Experimentally, undoped HfO2 (phase not stated) has a band gap of 5.65 eV (indirect).
Task: estimate the PBE0 result for a neutral Hf-site vacancy (V_Hf) in ferroelectric orthorhombic HfO2 (24-atom supercell) (remark: doubtful).
Answer: calculated widest gap near the Fermi level 3.459 eV, calculated gap between filled and empty levels 0.000 eV, net spin moment of the cell 2 μB and largest spin moment on one atom 0.691 μB

Task: estimate the hybrid DFT (HSE06) result for an atomically thin sheet of ZrS2 (biaxially strained in-plane by -0.75%).
Answer: calculated widest gap near the Fermi level 1.815 eV and calculated gap between filled and empty levels 1.815 eV

Q: What does HSE06@PBE give for InAl5N6 (P3m1)?
A: The calculated widest gap near the Fermi level is 2.638 eV and the calculated gap between filled and empty levels is 2.638 eV.

In experiments on Ga0.5Al1.5O3 (alloy, R-3c), the band gap is 7.88 eV (film, XPS energy-loss onset).
Task: estimate the HSE06@PBE result for a N dopant on an O site (N_O) (site 1 of 2) in ordered Ga0.5Al1.5O3 (R3) (1 of 24 replaced).
Answer: calculated widest gap near the Fermi level 3.148 eV, calculated gap between filled and empty levels 2.717 eV, net spin moment of the cell 1 μB and largest spin moment on one atom 0.265 μB

Q: What does optB88-vdW give for Sc substituting for Zr in Hf2ZrTiO8 (I-42m) (1 in 4)?
A: The calculated widest gap near the Fermi level is 3.302 eV and the calculated gap between filled and empty levels is 0.000 eV.

In the lab, undoped PbS0.5Se0.5 (alloy, Fm-3m) shows a band gap of 0.33 eV (300 K).
Q: What does AM05 give for a neutral Se-on-S antisite in Pb2SSe (P3m1) (36-atom cell)?
A: The calculated widest gap near the Fermi level is 1.068 eV and the calculated gap between filled and empty levels is 1.068 eV.

Task: estimate the DFT (LDA) result for ordered Ge0.25Si0.75O2 (C2/m).
Answer: calculated widest gap near the Fermi level 3.369 eV and calculated gap between filled and empty levels 3.369 eV

Task: estimate the PBE+D3(BJ) result for a neutral native Al interstitial (Al_i) in ordered AlTe0.5Se0.5 (R3m) (52-atom supercell).
Answer: calculated widest gap near the Fermi level 0.691 eV and calculated gap between filled and empty levels 0.000 eV

Task: estimate the DFT-PBE result for a neutral native P interstitial (P_i) in ordered In0.25Al0.75P (P3m1) (32-atom supercell) (remark: doubtful).
Answer: calculated widest gap near the Fermi level 0.398 eV

Q: What does DFT-PBE give for a W dopant on a Ta site (W_Ta) (site 2 of 2) in ordered K0.5Li0.5TaO3 (R3) (1 of 8 replaced)?
A: The calculated widest gap near the Fermi level is 2.010 eV and the calculated gap between filled and empty levels is 0.000 eV.

Q: What does DFT (r2SCAN) give for K2CaC2O6 (R-3m)?
A: The calculated widest gap near the Fermi level is 5.112 eV and the calculated gap between filled and empty levels is 5.112 eV.

Q: What does DFT-PBEsol give for a Ge dopant on an As site (Ge_As) in LuAsO4 (I4_1/amd) (1 of 8 replaced)?
A: The calculated widest gap near the Fermi level is 3.742 eV and the calculated gap between filled and empty levels is 0.000 eV.